Within DFT (r2SCAN), triclinic La2Fe3Sn5 [P-1] is found to have a maximum local magnetic moment of 2.81 Bohr magnetons, a saturation magnetic polarisation Js of 0.39 T and an absolute spin polarisation at the Fermi level of 20 %. triclinic RuPoBr6 [P-1] was studied in r2SCAN+rVV10, where its maximum local magnetic moment equals 1.16 Bohr magnetons, its saturation magnetic polarisation Js equals 0.00 T and its FM stabilisation energy against the most favourable competing order equals -5 meV per magnetic atom. Within hybrid DFT (HSE06), rhombohedral Ba3Re2O9 [R-3m] is found to have a maximum local magnetic moment of 0.34 Bohr magnetons, a saturation magnetic polarisation Js of 0.00 T and a FM stabilisation energy against the most favourable competing order of -61.6 meV per magnetic atom. orthorhombic La8Fe4Ti4GeAsP2N12 [Pmm2] was studied in DFT (r2SCAN) (remark: the magnetic order is undecided), where its maximum local magnetic moment equals 2.83 Bohr magnetons, its saturation magnetic polarisation Js equals 0.02 T, its absolute spin polarisation at the Fermi level equals 52 % and its FM stabilisation energy against the most favourable competing order equals -188 meV per magnetic atom. In experiments on NiS (phase not stated), the ordered moment is 1.7 μB (for Ni, antiferromagnetic phase, absolute moment). millerite (NiS) [R3m] was studied in r2SCAN+rVV10 (remark: the magnetic order is undecided), where its maximum local magnetic moment equals 0.29 Bohr magnetons, its saturation magnetic polarisation Js equals 0.00 T, its absolute spin polarisation at the Fermi level equals 0.00 % and its FM stabilisation energy against the most favourable competing order equals -1.1 meV per magnetic atom. Within DFT (r2SCAN), orthorhombic PmUSn3 [Immm] (remark: 4f moments left out) is found to have a maximum local magnetic moment of 2.53 Bohr magnetons, a saturation magnetic polarisation Js of 0.00 T, an absolute spin polarisation at the Fermi level of 0.00 % and a FM stabilisation energy against the most favourable competing order of -43 meV per magnetic atom. Within DFT (r2SCAN), orthorhombic GaRuO4 [P21212] is found to have a maximum local magnetic moment of 1.31 Bohr magnetons, a saturation magnetic polarisation Js of 0.00 T and a FM stabilisation energy against the most favourable competing order of -223 meV per magnetic atom. orthorhombic KTiF4 [Pnma] was studied in r2SCAN+U, where its maximum local magnetic moment equals 0.70 Bohr magnetons, its saturation magnetic polarisation Js equals 0.00 T and its FM stabilisation energy against the most favourable competing order equals -8 meV per magnetic atom. Within DFT (r2SCAN), cubic Ti2MnCo [Fm-3m] is found to have a maximum local magnetic moment of 0.81 Bohr magnetons, a saturation magnetic polarisation Js of 0.00 T, an absolute spin polarisation at the Fermi level of 0.00 % and a FM stabilisation energy against the most favourable competing order of -21 meV per magnetic atom. Within r2SCAN+U, CdMn2UO6 [R3] is found to have a maximum local magnetic moment of 4.13 Bohr magnetons, a saturation magnetic polarisation Js of 0.00 T and a FM stabilisation energy against the most favourable competing order of -23 meV per magnetic atom. When Ni0.5Pt0.5 (alloy, Fm-3m) is measured, the ordered moment is 0.28 μB (for Ni, magnetic diffuse neutron scattering) and the saturation moment per atom is 0.22 μB (average moment per atom). rhombohedral NiPt [R-3m] was studied in DFT (r2SCAN) (remark: the magnetic order is undecided), where its maximum local magnetic moment equals 1.01 Bohr magnetons, its saturation magnetic polarisation Js equals 0.49 T and its absolute spin polarisation at the Fermi level equals 41 %. tetragonal Fe2OsAl [P4/nmm] was studied in DFT (r2SCAN), where its maximum local magnetic moment equals 2.75 Bohr magnetons, its saturation magnetic polarisation Js equals 1.17 T, its absolute spin polarisation at the Fermi level equals 4 % and its FM stabilisation energy against the most favourable competing order equals 8 meV per magnetic atom. Within r2SCAN+rVV10, Cr4Pd [I4/m] is found to have a maximum local magnetic moment of 2.89 Bohr magnetons, a saturation magnetic polarisation Js of 0.00 T, an absolute spin polarisation at the Fermi level of 0.00 % and a FM stabilisation energy against the most favourable competing order of -437 meV per magnetic atom. Mn2CrSbS6 [C2/c] was studied in r2SCAN+U+rVV10 (remark: the magnetic order is undecided), where its maximum local magnetic moment equals 4.27 Bohr magnetons, its saturation magnetic polarisation Js equals 0.17 T, its absolute spin polarisation at the Fermi level equals 100 % and its FM stabilisation energy against the most favourable competing order equals -10 meV per magnetic atom. trigonal SrFe4O7 [P-31c] was studied in r2SCAN+U, where its maximum local magnetic moment equals 3.95 Bohr magnetons, its saturation magnetic polarisation Js equals 0.00 T and its FM stabilisation energy against the most favourable competing order equals -283 meV per magnetic atom. monoclinic Zn7FeScO10 [Pm] was studied in r2SCAN+U, where its maximum local magnetic moment equals 3.81 Bohr magnetons and its FM stabilisation energy against the most favourable competing order equals -132 meV per magnetic atom.